DFT results

Compound & Symmetry & Case & experimental value & Functional & Calculated smallest direct gap [eV] \\
\hline
pyrargyrite silver thioantimonite & - & - & - & PW91 & 1.529 \\
InSc₂YN₄ & I4/mmm & shear strain of +4.5% between the [110] and [001] directions & - & HSEsol & 1.602 \\
InGaO3 & Cm & - & InGaO3 (β-Ga2O3 type, C2/m): band gap 3.3 eV (approximate) & PBE0@PBE & 3.835 \\
AuYNa₂Br₆ & Fm3̄m & - & - & HSE06 hybrid DFT & 3.471 \\
B2 rubidium iodide & - & under biaxial strain of -2% in the (001) plane & unstrained RbI (rocksalt, Fm-3m): band gap 6.1 eV & HSE06@PBE & 4.791 \\
SnGe3S4 & Pm & - & Ge0.75Sn0.25S (Pnma): smallest direct gap 1.43 eV (nanostructure, diffuse reflectance) & rev-vdW-DF2 & 1.210 \\
ordered ZnGa₀.₅In₁.₅O₄ & R3̄m & - & - & HSEsol & 3.015 \\
GeS & - & sheet, on the lattice of GeSe & - & HSE06 hybrid DFT & 2.411 \\